{"formula": "InTa3", "sg": "#123", "case": "-2.4% biaxial strain in the (100) plane", "xc": "r2SCAN meta-GGA", "lowest Γ-point phonon frequency excluding acoustic modes (imaginary reported as negative) [1/cm]": 109.0}
{"formula": "Y2SbSe", "sg": "#166", "case": "on the lattice of Sc2SbSe", "xc": "PET-OMat-S (machine-learned potential)", "lowest Γ-point phonon frequency excluding acoustic modes (imaginary reported as negative) [1/cm]": 160.8}
{"formula": "TiBiTe2", "sg": "P-6m2", "xc": "HSE06 hybrid DFT", "lowest Γ-point phonon frequency excluding acoustic modes (imaginary reported as negative) [1/cm]": 35.13}
{"formula": "TiHfOS", "sg": "#160", "xc": "MACE-MPA-0 (machine-learned potential)", "lowest Γ-point phonon frequency excluding acoustic modes (imaginary reported as negative) [1/cm]": 114.9}
{"formula": "Sr2AgSn3", "sg": "Cm", "xc": "HSE06 hybrid DFT", "lowest Γ-point phonon frequency excluding acoustic modes (imaginary reported as negative) [1/cm]": 50.79}
{"formula": "Mg2GeO4", "sg": "#74", "lab value": "Mg2GeO4 (Fd-3m): refractive index 1.769 (powder, at 589 nm, grain immersion in white light)", "xc": "GGA-PBEsol", "lowest Γ-point phonon frequency excluding acoustic modes (imaginary reported as negative) [1/cm]": 149.1, "direction-averaged optical dielectric constant": 3.383, "directionally averaged lattice thermal conductivity κL at room temperature [W/(m K)]": 18.63, "isotopically pure lattice thermal conductivity κ_pure at room temperature, averaged over x, y and z [W/(m K)]": 19.05, "orientationally averaged refractive index in the long-wavelength limit": 1.839}
{"formula": "Al3Fe2Mn", "sg": "#123", "xc": "GGA-PBEsol", "lowest Γ-point phonon frequency excluding acoustic modes (imaginary reported as negative) [1/cm]": 173.4}
{"formula": "HfPtCu2", "sg": "P4/mmm", "xc": "HSE06 hybrid DFT", "lowest Γ-point phonon frequency excluding acoustic modes (imaginary reported as negative) [1/cm]": 68.83}
{"formula": "L12 CoNi3", "xc": "MEAM (force field)", "lowest Γ-point phonon frequency excluding acoustic modes (imaginary reported as negative) [1/cm]": 223.3}
{"formula": "BaPt2Ga2", "sg": "I4/mmm", "xc": "GGA-PBEsol", "lowest Γ-point phonon frequency excluding acoustic modes (imaginary reported as negative) [1/cm]": 76.24, "ab-plane electron-phonon resistivity at room temperature [μΩ-cm]": 18.45, "phonon contribution to the c-axis resistivity at room temperature [μΩ-cm]": 44.14, "λep": 0.572, "300 K electron mean free path [nm]": 5.307}
{"formula": "Pd3Zn2Al", "sg": "Cmmm", "case": "on the lattice of Cu3Zn2Al", "xc": "r2SCAN meta-GGA", "lowest Γ-point phonon frequency excluding acoustic modes (imaginary reported as negative) [1/cm]": 71.91}
{"formula": "A15 SnV3", "sg": "#223", "case": "+1% biaxial strain in the (001) plane", "xc": "GGA-PBEsol", "lowest Γ-point phonon frequency excluding acoustic modes (imaginary reported as negative) [1/cm]": 87.73}